Cd4NSbBr2 (I-4m2, no. 119) by PET-OMAD-S (machine-learned potential) => softest optical mode frequency at q = 0 (negative if unstable) -189.5 cm^-1
ZnTe (zinc telluride) by DFT (PBE) => cell volume per atom 29.5 Å³ per atom; vs lab value: volume = 28.22 Å³/atom (diffraction)